## cryolite-type Na3ScCl6
DFT-PBE results
lowest zone-centre optic mode frequency (negative when imaginary): 28.65 1/cm
relative permittivity ε_r (electronic contribution, averaged over directions): 2.865

## Y2ScInN4 (space group R3m)
DFT-r2SCAN results
volume per atom: 13.3 Å3/atom

## Cs2AuInBr6 (space group I4/mmm), on the lattice of Cs2AgInBr6
AM05 results
calculated lowest direct band-gap energy E_dir: 0.958 eV

## MnHgSeTe (space group P3m1)
SevenNet-0 (machine-learned potential) results
remark: not the ground state
G_H: 8.44 GPa
isotropic Young's modulus in the Voigt–Reuss–Hill (VRH) scheme: 23.75 GPa
c11: 51.23 GPa
c12: 36.60 GPa
c13: 35.74 GPa
c33: 67.96 GPa

## Ga3Al2P2Sb3 (space group R3m)
PET-OMAD-S (machine-learned potential) results
c44: 26.73 GPa

## WMoS2Se2 (space group Pm), -4.5% biaxial strain in the (001) plane, other dimensions held
PBE+D3(BJ) results
remark: doubtful
conduction-band effective mass: 0.40 m_e

## BiInSb4Te9, sheet
DFT-PBE results
conduction-band effective mass: 0.55 m_e

## Sn3S4Se2 (space group P-3m1), +1.5% biaxial strain in the (0001) plane, other dimensions held
MACE-MPA-0+D3(BJ) (machine-learned potential) results
E(ε) − E(0): 4.888 meV atom⁻¹
half-trace of the in-plane stress tensor (compression negative): 2.116 GPa

## Ge2PbSiN4 (space group I-4)
DFT-PBE results
DOS within ~0.2 eV of E_F: 0.042 states/eV per atom

## Fe4Co3Pt (space group Cmmm)
WC results
DOS within ~0.2 eV of E_F: 0.995 states/eV per atom
spin polarisation of the electronic states near the Fermi level: -68.96 %
maximum site-projected spin moment: 2.817 Bohr magnetons

## HfTaC2 (space group P4/mmm), at 5 GPa
DFT-PBE results
remark: without LO-TO splitting
highest Γ-point phonon frequency: 642 1/cm

## CdZn4S5 (space group P3m1), +2% biaxial strain in the (0001) plane, other dimensions held
DFT-PBEsol results
orientationally averaged effective hole mass (harmonic average): 0.593 m_e
E(ε) − E(0): 7.225 meV atom⁻¹
half-trace of the in-plane stress tensor (compression negative): 3.031 GPa

## GaTaAs2Br2 (space group Pm), at 1 GPa
DFT-HSE06 results
calculated lowest direct band-gap energy E_dir: 1.131 eV

## CoPtSi2 (space group P2_1)
DFT-PBEsol results
DOS within ~0.2 eV of E_F: 0.399 states/eV per atom

## rock salt indium monotelluride
DFT-PBE results
remark: without LO-TO splitting
highest Γ-point phonon frequency: 77 1/cm

## ordered Hf0.75Zr0.25O2 (space group P-42m), +1.6% biaxial strain in the (001) plane
DFT-PBE results
volume per atom: 11.7 Å3/atom

## Hg2SeTe (space group P3m1)
DFT-PBE results
incompressibility: 37 GPa

## rock salt chromium nitride
DFT-HSE06 results
remark: not the ground state
maximum site-projected spin moment: 2.891 Bohr magnetons
measured: ordered moment 2.4 μB (for Cr, in the orthorhombic phase below the Néel point, by neutron diffraction)

## SrSc2ZrO6 (space group P4/mmm)
DFT-PBEsol results
lowest zone-centre optic mode frequency (negative when imaginary): -294.2 1/cm

## Ti3MoAl8 (space group Imm2), -1.5% biaxial strain in the (001) plane
DFT-PBEsol results
unit-cell parameter a: 3.842 Å
b: 3.865 Å
lattice constant c: 24.36 Å
volumetric mass density: 4.182 g cm⁻³
⟨d_NN⟩: 2.675 Å
minimum distance from Ti to its nearest neighbors: 2.680 Å

## Pb3SnTe4 (space group P4/mmm)
DFT-PBE results
orientationally averaged effective hole mass (harmonic average): 0.091 m_e

## HfSSe (space group P3m1), +3% shear strain between [1-100] and [11-20]
PBE+D3(BJ) results
calculated energy band gap: 0.39 eV

## Hg3ZnTe4 (space group P-4m2), -1.2% biaxial strain in the (001) plane
Stillinger-Weber (force field) results
volume per atom: 32.0 Å3/atom

## TaNbO5 (space group P2/m)
DFT-PBE results
remark: doubtful: it includes the strain energy of another functional's geometry
formation energy from the elements: -2.76 eV per atom